Calculated properties

Task: estimate the PBE+rVV10L result for a 2D form of ScSbTe3.
Answer: ionization energy 5.10 eV

Measurements on CaMnBi2 (P4/nmm) find a volume of 28.05 Å³/atom (diffraction).
Q: What does PW91 give for CaMnBi2 [P4/nmm] (remark: not the ground state)?
A: The average volume per atom is 27.7 Å3/atom.

Q: What does vdW-DF give for AgO4I [I-42m] (-2% biaxial strain in the (001) plane) (remark: doubtful: the gap is so narrow that the bands may be crossed or inverted)?
A: The calculated lowest direct band-gap energy E_dir is 0.782 eV.

Q: What does TPSS give for TaVCN [P3m1]?
A: The mean density of states in a window of roughly ±0.2 eV centred on E_F is 0.655 states/eV per atom and the mean Fermi velocity ⟨v_F⟩ is 2.915 10⁵ m/s.

Task: estimate the MACE-MPA-0 (machine-learned potential) result for B1 magnesium selenide (-1.2% biaxial strain in the (111) plane).
Answer: average volume per atom 20.4 Å3/atom

Q: What does BLYP give for ScZr2C3 [I4/mmm] (+1.5% biaxial strain in the (110) plane)?
A: The mean density of states in a window of roughly ±0.2 eV centred on E_F is 0.370 states/eV per atom, the E_strained − E_unstrained is 7.091 meV atom⁻¹ and the avg. in-plane stress (+ = tension) is 5.440 GPa.

Task: estimate the LAK result for HfMoCN [P-6] (remark: doubtful: it includes the strain energy of another functional's geometry).
Answer: ΔE_f -0.68 eV atom⁻¹

Task: estimate the PBE result for HfW2Ta3N6 [Pmm2].
Answer: theoretical density 15.10 g/cm³, mean NN distance 2.197 Å, a 3.054 Å, length of lattice vector b 4.336 Å, c 9.743 Å and ⟨d_NN⟩ (W site, 6-fold coordination) 2.221 Å